At the SevenNet-l3i5 (machine-learned potential) level, tetragonal AsGa2AlN4 (P-42m) shows a second-order elastic constant C11 of 200.2 GPa, a second-order elastic constant C12 of 124.9 GPa, a second-order elastic constant C13 of 126.7 GPa, a second-order elastic constant C33 of 205.3 GPa and a second-order elastic constant C44 of -139.6 GPa.
At the DFT-PBE level, B2 TiCo shows a theoretical density of 6.705 g/cm3, a ⟨d_NN⟩ of 2.580 angstrom, a lattice parameter along the a axis of 2.979 angstrom and an average Ti-site bond length (8 nearest neighbors) of 2.580 angstrom. Experimentally, it has a = 2.994 Å (cubic).
According to HSE06@PBE, rhombohedral InS (R3m) has a theoretical E_g of 1.35 eV. Experiment gives InS (orthorhombic, Pnnm) a band gap of 1.9 eV.
At the PBE+D3(BJ) level, monoclinic WTaSe4 (C2/m) shows a minimum first-shell distance around Ta of 2.571 angstrom and a d_max from Ta to its first coordination shell of 2.591 angstrom.
At the PBE+D3 level, monoclinic SnPbAg2S4 (C2/m) (uniaxial strain ε = +1.6% along [100]) shows a theoretical E_g of 0.00 eV.
At the rigid-ion Morse (force field) level, monoclinic SnSi2O6 (C2) (+2% axial strain along [100] at fixed cross-section) shows an elastic strain energy of 1.034 meV atom⁻¹ and a σ (uniaxial, tension positive) of 1.197 GPa.
According to DFT-PBEsol, trigonal Sn2InPd (P-3m1) has an enthalpy of formation of -0.31 eV per atom.
At the DFT-PBE level, orthorhombic ordered Ga0.5Al0.5P (Pmn21) (+1.5% (001) biaxial strain) shows a mean atomic volume of 21.4 Å³/atom.
According to DFT-r2SCAN, orthorhombic ordered InTe0.5S0.5 (Ima2) (pressure: 2 GPa) has a lattice parameter along the a axis of 6.763 angstrom, a length of lattice vector b of 8.110 angstrom, a unit-cell parameter c of 8.114 angstrom, a theoretical density of 5.810 g/cm3, a ⟨d_NN⟩ of 2.792 angstrom and a minimum first-shell distance around Te of 2.808 angstrom.
At the DFT-PBE level, orthorhombic ordered Sn0.4Si0.1Ge0.5 (Imm2) (uniaxial strain ε = +1.5% along [010]) shows a mean density of states in a window of roughly ±0.2 eV centred on E_F of 0.110 states/eV per atom, an elastic strain energy of 1.479 meV atom⁻¹ and a σ (uniaxial, tension positive) of 1.103 GPa.
According to DFT-r2SCAN, NaAgSc2Te2Se2 (P4/mmm) has a theoretical E_g of 0.00 eV.
According to DFT-PBE, FeCoNi (I4mm) (at 12 GPa) has a magnetic moment per atom of 1.58 μ_B/atom. Experimentally, Fe0.333Co0.333Ni0.333 (alloy, Fm-3m) at ambient pressure has a saturation moment per atom of 1.702 μB (5 K, SQUID magnetometry).